| Crystal | Symmetry | System | Method | Remark | Calculated band gap [eV] | experimental value |
|---|---|---|---|---|---|---|
| K₂Ce(PO₄)₂ | I4₁/amd | at the r2SCAN geometry | DD-r2SCANH with spin-orbit coupling | - | 4.7 | K2Ce(PO4)2 (P21/c): band gap 2.46 eV (optical absorption) |
| Bi₂I₄O₁₃ | P2₁2₁2₁ | - | LDA | - | 2.6 | - |
| NaInTe₂ | I4/mcm | geometry: r2SCAN-rVV10 | HISS | - | 1.6 | - |
| demicheleite-(Br) (bismuth sulfide bromide) | - | - | PBE0 | - | 3.4 | band gap 1.95 eV (experimental value quoted from Springer Materials) |
| K3SmGa3B12S12I | P6322 | - | RPBE | 4f levels left out | 2.5 | optical gap 2.35 eV (diffuse reflectance) |
| hexagonal lanthanum oxysulfide | - | at the r2SCAN geometry | B3LYP | - | 4.5 | - |
| gamma-Ag2WO4 | Fd-3m | on the r2SCAN structure | B3LYP | - | 3.7 | band gap 3.21 eV (powder, diffuse reflectance) |
| KEuGeS4 | P21 | on the r2SCAN+rVV10 structure | HISS | - | 1.6 | band gap 1.71 eV (monoclinic) |